DFT results

Calculations on the (110) surface of zinc-blende SnC (space group F-43m) (7.1 Å film, hydrogen-capped) with PBE0@PBE yield a calculated minimum vertical band gap of 3.637 eV.
With PBE0@PBE, we obtain for the (010) facet of Cd2ZnSeTe2 (space group Imm2) (4.3 Å film) a calculated minimum vertical band gap of 3.092 eV.
Calculations on the (010) facet of orthorhombic MgSiN2 (6.5 Å film) with HSE06@PBE yield a calculated minimum vertical band gap of 4.263 eV. When MgSiN2 (Pna21) is measured, the smallest direct gap is 6.35 eV (film, optical transmittance).
Calculations on the (11-20) facet of Al2NP (space group P3m1) (3.5 Å film) with hybrid DFT (HSE06) yield a calculated minimum vertical band gap of 3.692 eV.